low cristobalite (SiO2) | PBEsol | bulk modulus: 14 GPa [observed: bulk modulus 16.4 GPa (single crystal, Brillouin scattering)]
trigonal Ge3S4Se2 (space group #156) | LDA (remark: doubtful: it includes the strain energy of another functional's geometry) | formation energy: -0.28 eV per atom